Sn2GeSi9 (space group No. 1), neutral antisite Ge on the Si sublattice (site 6 of 9), 24 atoms/cell | DD-RSH-CAM | calculated maximum bandgap in the neighbourhood of the Fermi energy: 0.615 eV | calculated HOMO-LUMO energy gap ΔEHL: 0.615 eV
Ge3Se2Te (space group No. 11), S dopant on a Te site, substituted fraction x = 1/8 | r²SCAN (remark: doubtful: the k-points may have missed a band edge, or a crossing of bands) | calculated maximum bandgap in the neighbourhood of the Fermi energy: 0.281 eV | calculated HOMO-LUMO energy gap ΔEHL: 0.281 eV
Li2PtO3 (space group C2/m), Cd substituting for Li (site 1 of 3), 1 in 12 | PBEsol | calculated maximum bandgap in the neighbourhood of the Fermi energy: 1.601 eV | calculated HOMO-LUMO energy gap ΔEHL: 0.000 eV; vs lab value: undoped Li2PtO3 (C2/m): band gap 2.3 eV (UV-visible reflectance)
ilmenite-type zinc metatitanate | LAK | calculated maximum bandgap in the neighbourhood of the Fermi energy: 3.760 eV | calculated HOMO-LUMO energy gap ΔEHL: 3.760 eV; vs lab value: band gap 3.06 eV
zinc aluminate spinel (space group No. 227), Br dopant on an O site, substituted fraction x = 1/16 | r²SCAN | calculated maximum bandgap in the neighbourhood of the Fermi energy: 3.700 eV | calculated HOMO-LUMO energy gap ΔEHL: 0.000 eV
MgGeNb2O8 (space group No. 8), neutral Nb vacancy (site 1 of 2), 36 atoms/cell | HSE06 | calculated maximum bandgap in the neighbourhood of the Fermi energy: 1.184 eV | calculated HOMO-LUMO energy gap ΔEHL: 0.774 eV | total spin magnetic moment of the cell: 5 Bohr magnetons | maximum site-projected spin moment: 1.233 Bohr magnetons
chalcopyrite cadmium tin phosphide, Ga dopant on a Sn site, substituted fraction x = 1/10 | GAM | calculated maximum bandgap in the neighbourhood of the Fermi energy: 0.816 eV | calculated HOMO-LUMO energy gap ΔEHL: 0.000 eV; vs lab value: undoped CdSnP2 (chalcopyrite, I-42d): band gap 1.17 eV
calcium metagermanate wollastonite (space group No. 2), Na dopant on a Ca site (site 3 of 3), substituted fraction x = 1/6 | r2SCAN+D3(BJ)-ATM | calculated maximum bandgap in the neighbourhood of the Fermi energy: 3.953 eV | calculated HOMO-LUMO energy gap ΔEHL: 0.200 eV